First-principles data

Calculations on Li3ReO4 (Imm2, No. 44) with PBEsol yield a volume of 11.7 A^3/atom.

With r2SCAN+SOC, we obtain for TaTiWMo5 (I4mm) a volume of 15.9 A^3/atom.

Calculations on MgHg5Te6 (P3m1, No. 156) (uniaxial [11-20] strain of +0.5%) with SevenNet-l3i5 (machine-learned potential) yield a volume of 36.8 A^3/atom.

With PBEsol, we obtain for Tl3SO3F3 (R3, No. 146) a volume of 22.3 A^3/atom.

With rMS-RPBEl, we obtain for BaTiSe3 (P63/mmc) (+2% uniaxial strain along [0001]) a volume of 27.4 A^3/atom.

Calculations on Si2S3Se (P-1, No. 2) (ordered, space group P-1, 0% unlike pairs) with r2SCAN+D3(BJ) yield a volume of 25.2 A^3/atom.

Calculations on Ta5Rh (Cmmm) (+1% uniaxial strain along [100]) with PBEsol yield a volume of 16.9 A^3/atom.

With PET-MAD-S 1.6 (machine-learned potential), we obtain for La2C2As4ClF (Pm, No. 6) a volume of 25.8 A^3/atom.

With MACE-MPA-0 (machine-learned potential), we obtain for BaSP2O8 (C2/m, No. 12) a volume of 13.9 A^3/atom.

Calculations on M'-LuTaO4 (P2/c) with r2SCAN yield a volume of 12.0 A^3/atom. As measured, it has a volume of 11.92 Å³/atom (diffraction).

With r2SCAN, we obtain for Li2CrBr4 (C2/m, No. 12) a volume of 23.5 A^3/atom.

Calculations on Hf3MnPd12 (P4/mmm, No. 123) with MACE-MPA-0 (machine-learned potential) yield a volume of 16.0 A^3/atom.

Calculations on SrCaNI (P-6m2, No. 187) with PET-OMat-S (machine-learned potential) yield a volume of 25.3 A^3/atom.

Calculations on V2FeGa (Ama2, No. 40) with MACE-MPA-0 (machine-learned potential) yield a volume of 12.7 A^3/atom.

With PBEsol, we obtain for Cs2HgSe2 (C2/m, No. 12) (under biaxial strain of -1.2% in the (001) plane) a volume of 41.5 A^3/atom. In the lab, unstrained Cs2HgSe2 (Pbam) shows a volume of 39.83 Å³/atom (100 K, diffraction).

With PBEsol, we obtain for BaMgAgGa (R3m, No. 160) a volume of 27.4 A^3/atom.

With r2SCAN, we obtain for calcium bismuthide (R-3c, No. 167) a volume of 39.2 A^3/atom.

With EAM (force field), we obtain for Ti4FeAl5 (P4/mmm, No. 123) (remark: doubtful: it relaxed to a cell whose proportions differ from the given one's by over 8%) a volume of 16.9 A^3/atom.

Calculations on In2Ga5N6Sb (R3m, No. 160) with r2SCAN yield a volume of 15.0 A^3/atom.

With PBEsol, we obtain for TiNbC (P3m1, No. 156) (ordered, space group P3m1, 50% unlike pairs) a volume of 13.2 A^3/atom.

With PBEsol, we obtain for La5Cd2Sn (I4/mcm, No. 140) (under biaxial strain of -1.2% in the (001) plane) a volume of 30.0 A^3/atom.

With r2SCAN, we obtain for Y2Ru6Al3B (P-6m2, No. 187) a volume of 16.0 A^3/atom.

With PBEsol, we obtain for hexagonal La2O2S (P-3m1) a volume of 19.2 A^3/atom. Experiment gives La2O2S (P-3m1) a volume of 19.70 Å³/atom (diffraction).

Calculations on Cs2PdSe2 (Immm, No. 71) with SevenNet-l3i5+D3(BJ) (machine-learned potential) yield a volume of 32.2 A^3/atom.

Calculations on LaMnAl6 (P4/mmm, No. 123) (without spin polarization) with LDA yield a volume of 18.3 A^3/atom.

Calculations on ZrMo3 (Fm-3m, No. 225) with r2SCAN yield a volume of 16.8 A^3/atom.

Calculations on Al3N2As (I-4m2, No. 119) (under biaxial strain of -0.75% in the (001) plane) with PET-OMAD-S (machine-learned potential) yield a volume of 13.7 A^3/atom.

With HISS, we obtain for hafnium mononitride (P63/mmc, No. 194) a volume of 11.5 A^3/atom. As measured, HfN (Fm-3m) has a volume of 11.53 Å³/atom (diffraction).

Calculations on Hf5S3Se6Te (P3m1, No. 156) with rev-vdW-DF2 yield a volume of 24.5 A^3/atom.

With OFR2, we obtain for AuCuSb (F-43m, No. 216) a volume of 20.1 A^3/atom.

Calculations on C20H16Br2 (P-1) (-0.75% biaxial strain in the (001) plane) with HSE06+D3 yield a volume of 10.6 A^3/atom. In the lab, unstrained C20H16Br2 (P-1) shows a volume of 10.60 Å³/atom (133 K, diffraction).

With r2SCAN, we obtain for HfTa2CrC4 (C2/m, No. 12) a volume of 11.1 A^3/atom.